DFT results

With PET-OMAD-S (machine-learned potential), we obtain for ZrN (P6₃/mmc, #194) a volume of 12.3 Å^3/atom. In experiments on ZrN (Fm-3m), the volume is 11.99 Å³/atom (diffraction).
Calculations on LiScO₂ (P4₁2₁2, #92) with DFT (LDA) yield a volume of 12.3 Å^3/atom.
Calculations on MgO (Fm3̄m, #225) (-1.5% axial strain in the [111] direction) with PET-MAD-S 1.6 (machine-learned potential) yield a volume of 9.2 Å^3/atom. In the lab, unstrained MgO (Fm-3m) shows a volume of 9.33 Å³/atom (diffraction).
Calculations on RuCo₂NiSi₈ (Cm, #8) with GFN1-xTB (tight binding) yield a volume of 14.7 Å^3/atom.
With PET-MAD-S 1.6 (machine-learned potential), we obtain for LiNbSe3 (C2/c) a volume of 21.9 Å^3/atom.
Calculations on TaNbSb₂O₁₀ (Pm, #6) ((100) plane strained biaxially by +0.75%) with PET-OMAD-S (machine-learned potential) yield a volume of 13.9 Å^3/atom.
With DFT (PBEsol), we obtain for WMo₇ (P2/m, #10) a volume of 15.4 Å^3/atom.
Calculations on LuSbO₃ (R3̄, #148) with MACE-MPA-0 (machine-learned potential) yield a volume of 16.4 Å^3/atom.